{"formula": "FeCo2Ni", "sg": "C2/m, monoclinic", "xc": "PBE", "volume [Å³/atom]": 11}
{"formula": "alpha-Ti", "xc": "GFN1-xTB (tight binding)", "volume [Å³/atom]": 18, "experiment": "volume 17.66 Å³/atom (diffraction)"}
{"formula": "Fe2CoNi", "sg": "Fm-3m", "xc": "SevenNet-l3i5 (machine-learned potential)", "volume [Å³/atom]": 11}
{"formula": "SnWO5", "sg": "Pm, monoclinic", "case": "-3.6% uniaxial strain along [001]", "xc": "PBE", "volume [Å³/atom]": 14}
{"formula": "LuGaN2", "sg": "R-3m, rhombohedral", "xc": "PET-MAD-S 1.6 (machine-learned potential)", "volume [Å³/atom]": 11}
{"formula": "AgCuCl2", "sg": "P3m1", "case": "-1.2% biaxial strain in the (0001) plane", "xc": "PET-OMat-S (machine-learned potential)", "volume [Å³/atom]": 23}
{"formula": "Sc2YAl3O9", "sg": "Cmmm, orthorhombic", "xc": "SevenNet-l3i5 (machine-learned potential)", "volume [Å³/atom]": 10}
{"formula": "Ba2TiPbO6", "sg": "P4/mmm, tetragonal", "case": "at 5 GPa", "xc": "MACE-MPA-0 (machine-learned potential)", "volume [Å³/atom]": 14}